DFT results

Crystal & Space group & Case & Method & Remark & Result & experiment \\
\hline
Ca$_{4}$HgPb$_{2}$ & R-3m & - & PBEsol & - & elastic constant C$_{44}$ 22.56 GPa; polycrystalline Poisson's ratio ν (Hill average) 0.223; longitudinal acoustic velocity (polycrystalline average) 3.337 km s⁻¹; polycrystalline transverse sound velocity 1.993 km s⁻¹; Debye temperature from elastic wave velocities 208.8 K & - \\
In2SnS5 & P1 & - & SCAN & - & effective mass of electrons 0.31 m₀ & - \\
Cd$_{2}$MgSe$_{5}$Sn$_{2}$ & R-3m & R-3m order with 20% unlike pairs & PET-OMAD-S (machine-learned potential) & - & formation energy -0.6 eV per atom & - \\
BiI$_{6}$KMg & P312 & +1.5% biaxial strain in the (0001) plane & HSE06 & - & a-axis lattice constant 7.859 Å; unit-cell edge length c 7.696 Å; ρ$_{calc}$ 4.170 g/cm³; mean nearest-neighbour distance 3.035 Å; shortest Mg–neighbor distance in the first coordination shell 2.943 Å; longest Mg–X distance (X = first-shell neighbor) 2.943 Å & - \\
AuF$_{2}$ & Cmce & - & HSE06+D3(BJ) & doubtful: a missing or small moment may come from starting with too little spin, or none & theoretical band gap 0.0 eV & - \\
B5P2AsSb2 & Imm2 & - & HSE06 & - & theoretical min. direct gap 1.169 eV & - \\
BNi$_{4}$Pb & P4/mmm & - & HSE06 & - & theoretical band gap 0.0 eV & - \\
beta-InSe & - & +2% biaxial strain in the (0001) plane, other dimensions held & PBEsol0 & - & theoretical band gap 1.3 eV & InSe (P63/mmc): band gap 1.34 eV (as the energy of the lowest free exciton, at 17 K, by optical absorption, on a single crystal) \\
MgMnPd$_{6}$ & I4mm & - & PBEsol & - & mean density of states in a window of roughly ±0.2 eV centred on E$_{F}$ 0.942 states/eV per atom; spin polarization near the Fermi level 3.67 %; highest spin magnetic moment among all atomic sites 3.826 μ_B & - \\
La2Bi2In2O & I4/mmm & - & HISS & - & compression modulus 40 GPa & - \\
Cr$_{3}$NPt & P-4m2 & - & PBEsol+SOC & - & mean density of states in a window of roughly ±0.4 eV centred on E$_{F}$ 1.044 states/eV per atom; highest spin magnetic moment among all atomic sites 1.190 μ_B; maximum absolute local orbital moment 0.041 μ_B & - \\
Pb$_{4}$PtSe$_{2}$Te$_{3}$ & I4mm & - & PBEsol & - & theoretical band gap 0.0 eV & - \\